Computed values

TiNbGe4 (F222) by MACE-MPA-0 (machine-learned potential) -> volume 16.2 Å³/atom
L10 NiFe (P4/mmm) by PBE -> volume 11.3 Å³/atom; vs measured: volume 11.49 Å³/atom (diffraction)
K2PtC2 (No. 164) by r2SCAN -> volume 23.7 Å³/atom
SrCaPBr (P4/mmm) by PBEsol -> volume 27.4 Å³/atom
CuO (No. 131) by PBEsol -> volume 10.8 Å³/atom; vs measured: CuO (C2/c): volume 10.13 Å³/atom (diffraction)
ThAs (Pm-3m) by r2SCAN+D4 -> volume 24.1 Å³/atom; vs measured: ThAs (Fm-3m): volume 26.62 Å³/atom (diffraction)
Ge2Sc2SeTe4 (No. 8) by PET-OMat-S (machine-learned potential) -> volume 28.6 Å³/atom
In4Se3S (Pm-3m) by PET-OMat-S (machine-learned potential) -> volume 25.3 Å³/atom